Calculated properties

TaNb$_2$CN$_2$ (space group #164)
functional: LDA
cell volume per atom: 11 Å³/atom

Ta-Nb-Pd compound TaNbPd (space group #129), -1.5% biaxial strain in the (001) plane
functional: r²SCAN
density of states within about 0.2 eV of the Fermi energy: 0.696 states/eV per atom
strain energy: 6.555 meV atom⁻¹
average in-plane normal stress (+ tensile, − compressive): -4.477 GPa

Ag-Au-In-Bi compound AgAu$_2$InBi$_2$ (space group #115)
functional: GGA-PBEsol
ΔH$_f$: 0.0 eV/atom

InBiS$_2$ (indium bismuth sulfide) (space group #13)
functional: PET-MAD-S 1.6 (machine-learned potential)
bulk modulus: 60 GPa

ZrSnPtSe$_6$ (zirconium tin platinum selenide) (space group #156), +1% biaxial strain in the (0001) plane
functional: rVV10
density of states within about 0.2 eV of the Fermi energy: 0.155 states/eV per atom
strain energy: 1.915 meV atom⁻¹
average in-plane normal stress (+ tensile, − compressive): 1.214 GPa

β-acetonitrile (C$_2$H$_3$N), at 6 GPa
functional: rVV10
electron effective mass: 0.90 m_0

Cu-In-Sn compound Cu$_2$In$_3$Sn$_2$ (space group #12)
functional: GGA-PBEsol
bulk modulus: 64 GPa

Ta-Nb-Pd compound TaNbPd$_6$ (space group #187), -2% biaxial strain in the (11-20) plane
functional: r²SCAN
density of states within about 0.2 eV of the Fermi energy: 0.516 states/eV per atom
strain energy: 15.22 meV atom⁻¹
average in-plane normal stress (+ tensile, − compressive): -7.987 GPa

C$_{10}$H$_{12}$O$_8$ (space group #2), at 1 GPa
functional: rVV10
calculated bandgap: 2.8 eV

Sr3MoO6 (space group P21/c), at 4 GPa
functional: GGA-PBEsol
cell volume per atom: 14 Å³/atom

Ga$_4$B$_3$N$_7$ (space group #160)
functional: HSE06
Debye temperature Θ$_D$ from the average sound velocity: 719.7 K

Ru-Cu-Co compound Ru$_3$Cu$_2$Co$_2$ (space group #12)
functional: MACE-MPA-0 (machine-learned potential)
cell volume per atom: 13 Å³/atom

V4Fe2NiPtSn4 (space group I-4)
functional: r²SCAN
bulk modulus: 160 GPa

Ag$_2$HgPbS$_2$Te$_2$ (space group #5), -1% uniaxial strain along [010]
functional: r²SCAN
longest Pb–neighbour distance in the first coordination sphere: 2.895 Å
average strain perpendicular to the loading direction: 0.429 %

Na$_8$AgAuBr$_6$ (sodium silver gold bromide) (space group #71)
functional: SG4
remark: doubtful: it includes the strain energy of another functional's geometry
ΔH$_f$: -1.1 eV/atom

Hg$_5$ZnSe$_3$Te$_3$ (space group #156)
functional: r²SCAN
ΔH$_f$: -0.3 eV/atom

GeTe2 (space group P21/c)
functional: HSE06+D3(BJ)
calculated bandgap: 0.6 eV
measured: GeTe2 (phase not stated): optical gap 0.84 eV (film, annealed at 80 °C, partly crystallised, Tauc plot)

La2Co2Ge (space group R-3m)
functional: rev-vdW-DF2
remark: doubtful: it includes the strain energy of another functional's geometry
ΔH$_f$: -0.3 eV/atom

Au5In2Sb2 (space group P-3m1)
functional: r²SCAN
remark: doubtful
density of states within about 0.2 eV of the Fermi energy: 0.385 states/eV per atom

Hf$_2$WS$_2$Se$_4$ (space group #156), -1.2% uniaxial strain along [1-100]
functional: rev-vdW-DF2
strain energy: 1.216 meV atom⁻¹
uniaxial stress σ (positive in tension): -1.376 GPa

Mo$_4$NbN$_4$ (molybdenum niobium nitride) (space group #87)
functional: MACE-MPA-0 (machine-learned potential)
ΔH$_f$: -0.4 eV/atom

Ge3Bi2Te6 (space group R3m)
functional: r2SCAN+rVV10
unit-cell parameter a: 4.239 Å
c-axis lattice parameter: 64.69 Å
calculated density: 6.933 g/cm³
average nearest-neighbor distance: 2.935 Å
d$_{min}$(Ge–first shell): 2.810 Å
longest Ge–neighbour distance in the first coordination sphere: 2.819 Å
measured: a = 4.273 Å (powder X-ray diffraction), density 7.15 g/cm³ (directly measured density)

In$_2$Ga$_2$GeO$_8$ (space group #12), -2% biaxial strain in the (001) plane
functional: r²SCAN
remark: doubtful
orientationally averaged effective hole mass (harmonic average): 4.250 m_0

orthorhombic perovskite KNbO$_3$, +1.5% shear strain between [001] and [100]
functional: GGA-PBEsol
remark: doubtful: the cells may differ in a second way, such as a distortion that only some of them made, so their differences needn't come from the stated change
electron effective mass: 0.51 m_0

Sn$_2$HgSeTe$_2$ (space group #44)
functional: r²SCAN
density of states within about 0.2 eV of the Fermi energy: 0.381 states/eV per atom

RbLiMoO$_4$ (rubidium lithium molybdenum oxide) (space group #159), +1% biaxial strain in the (0001) plane
functional: HSE06
unit-cell parameter a: 5.636 Å
c-axis lattice parameter: 9.535 Å
calculated density: 3.196 g/cm³
average nearest-neighbor distance: 1.951 Å
d$_{min}$(Li–first shell): 1.930 Å
longest Li–neighbour distance in the first coordination sphere: 1.957 Å

Ta-W-Co compound Ta$_5$WCo$_4$ (space group #123)
functional: PET-OMat-S (machine-learned potential)
ΔH$_f$: -0.1 eV/atom

AgAlSTe (space group #24)
functional: PET-OMat-S (machine-learned potential)
cell volume per atom: 26 Å³/atom

Rh-Pt-Cu compound Rh$_6$PtCu (space group #12), on the lattice of Rh6NiCu
functional: r2SCAN+rVV10
density of states within about 0.2 eV of the Fermi energy: 1.122 states/eV per atom

CaRuFeP$_2$ (calcium ruthenium iron phosphide) (space group #119)
functional: SCAN
cell volume per atom: 15 Å³/atom

Cd$_2$Zn$_3$Se$_5$ (cadmium zinc selenide) (space group #119), +3.6% biaxial strain in the (001) plane
functional: r2SCAN+D3(BJ)
orientationally averaged effective hole mass (harmonic average): 0.290 m_0
strain energy: 11.43 meV atom⁻¹
average in-plane normal stress (+ tensile, − compressive): 1.996 GPa

NaReO$_4$ (sodium rhenium oxide) (space group #141)
functional: GGA-PBEsol
ΔH$_f$: -1.7 eV/atom
measured: NaReO4 (I41/a): formation enthalpy -1043.5 kJ/mol, or -1.8025 eV/atom